{"compound": "Cs2PdI2F4", "space_group": "C2/m", "system": "-0.5% uniaxial strain along [010]", "method": "PBE", "remark": "doubtful: the cell may not be fully relaxed", "cell volume per atom [A^3/atom]": 32.0}
{"compound": "TiTaC2", "space_group": "R-3m", "system": "+2% uniaxial strain along [0001]", "method": "PBEsol", "cell volume per atom [A^3/atom]": 10.6}
{"compound": "LiAgSe", "space_group": "P4/nmm", "system": "+1% biaxial strain in the (001) plane", "method": "PBE+D3(BJ)", "cell volume per atom [A^3/atom]": 17.6}
{"compound": "ordered Ta0.25Nb0.75N", "space_group": "R-3m", "system": "at 3 GPa", "method": "MACE-MPA-0 (machine-learned potential)", "cell volume per atom [A^3/atom]": 10.9}
{"compound": "TiTaMo4", "space_group": "P2/m", "system": "+0.75% biaxial strain in the (001) plane", "method": "PET-OMAD-S (machine-learned potential)", "cell volume per atom [A^3/atom]": 15.8}
{"compound": "TaC (tantalum carbide)", "space_group": "P63/mmc", "system": "at 10 GPa", "method": "PBE", "cell volume per atom [A^3/atom]": 11.4, "measured": "TaC (Fm-3m) at ambient pressure: volume = 11.04 Å³/atom (diffraction)"}
{"compound": "cubic cesium silver bismuth bromide", "system": "-2.4% biaxial strain in the (001) plane", "method": "PBEsol", "cell volume per atom [A^3/atom]": 34.0}
{"compound": "InNbS2Se2", "space_group": "Pm", "method": "rev-vdW-DF2", "cell volume per atom [A^3/atom]": 24.2}
{"compound": "ZnIn2P2I2", "space_group": "R3m", "method": "rVV10", "cell volume per atom [A^3/atom]": 31.0}
{"compound": "Ti2N2O", "space_group": "Cmc21", "method": "MACE-MPA-0+D3(BJ) (machine-learned potential)", "cell volume per atom [A^3/atom]": 16.0}
{"compound": "Ta5C6", "space_group": "P63/mcm", "method": "PET-OMAD-S (machine-learned potential)", "cell volume per atom [A^3/atom]": 11.6}
{"compound": "YNbO4 (yttrium niobate)", "space_group": "P-4m2", "system": "at 4 GPa", "method": "PBEsol", "cell volume per atom [A^3/atom]": 11.0, "measured": "YNbO4 (C2/c) at ambient pressure: volume = 12.36 Å³/atom (diffraction)"}